DFT results

With MS2, we obtain for FeO in I-4m2 (at 4.5 GPa) a D(E) averaged from about 0.4 eV below to about 0.4 eV above E_F of 0.477 states/eV per atom and a maximum site-projected spin moment of 2.824 μB. As measured, FeO (Fm-3m) has an ordered moment of 4.03 μB (for Fe, for the composition Fe₀.₉₉O, at 8 K, by neutron diffraction, on a powder). Calculations on AgLiTaNbO6 in R3 (on the lattice of NaLiTaNbO6) with DFT-PBEsol yield an avg. NN distance r_NN of 1.979 Å and an average of the 6 shortest interatomic distances from the Ag site of 2.398 Å.